Simulation summary

Within LAK, thallium arsenic selenide (Tl₃AsSe₃) in R3m, #160 is found to have an elastic constant C33 of 22.9 GPa, an elastic constant C44 of 4.2 GPa and an elastic constant C66 of 3.7 GPa. Measurements on it find a C33 of 37.2 GPa (acoustic velocity) and a C44 of 8.15 GPa (acoustic velocity).
Within r2SCAN0, Ti₂AlC MAX phase is found to have a volume of 13.6 Å³ per atom.
Na2IrO3 in C2/m was studied in revPBE+D3, where its formation energy equals -1.20 eV per atom.
Within r2SCANh, cubic barium stannate in Pm3̄m, #221 is found to have an isotropic shear modulus of 106 GPa, an isotropic Young's modulus of 262 GPa, an isotropic Poisson's ratio of 0.236, an elastic constant C11 of 304 GPa, an elastic constant C12 of 96.2 GPa and an elastic constant C13 of 96.2 GPa. When it is measured, the shear modulus is 99.9 GPa (ceramic, 298 K, 95% dense), the Young's modulus is 244 GPa (powder, ultrasonic pulse-echo) and the Poisson's ratio is 0.22 (ceramic, 298 K, 95% dense, derived from measured E and G).
Within revTPSS, C14 Laves phase TiCr₂ is found to have an elastic constant C33 of 320 GPa, an elastic constant C44 of 62.4 GPa and an elastic constant C66 of 96.1 GPa.
carbon (C) in Fd3̄m, #227 was studied in r2SCAN0, where its isotropic shear modulus equals 582 GPa, its isotropic Young's modulus equals 1243 GPa, its isotropic Poisson's ratio equals 0.0678, its elastic constant C11 equals 1174 GPa, its elastic constant C12 equals 132 GPa and its elastic constant C13 equals 132 GPa. When C (Fd-3m) is measured, the shear modulus is 530 GPa (diamond), the Young's modulus is 1200 GPa (diamond, approximate value), the Poisson's ratio is 0.068 (diamond, isotropic-solid value), the C11 is 1079 GPa (cubic, single crystal) and the C12 is 124 GPa (diamond, single crystal, 298 K, adiabatic).
Within OFR2, CeRu₄P₁₂ in Im3̄, #204 is found to have a formation energy of -0.73 eV per atom.
Within evGW0, zinc-blende beryllium selenide (on the r2SCAN structure) is found to have a calculated least direct gap of 6.20 eV. In experiments on it, the smallest direct gap is 5.5 eV (zincblende, direct gap at zone centre).
russellite bismuth tungstate was studied in DFT-PBEsol, where its formation energy equals -1.77 eV per atom. Experiment gives it a formation enthalpy of -1441 kJ/mol (oxide-melt solution calorimetry).
Within HSEsol, Ba₂V₄Te₃O₁₈ in C2/c, #15 is found to have a calculated least direct gap of 4.27 eV.
Dy4GaSbS9 in Aea2 was studied in HSE06, corrected for spin-orbit coupling, where its formation energy equals -1.72 eV per atom.
rock-salt potassium bromide was studied in DFT (LDA) (remark: without LO-TO splitting), where its highest zone-center phonon frequency equals 130 cm⁻¹. In experiments on KBr (Fm-3m), the highest zone-centre phonon is 115 cm⁻¹ (film, far-infrared transmission).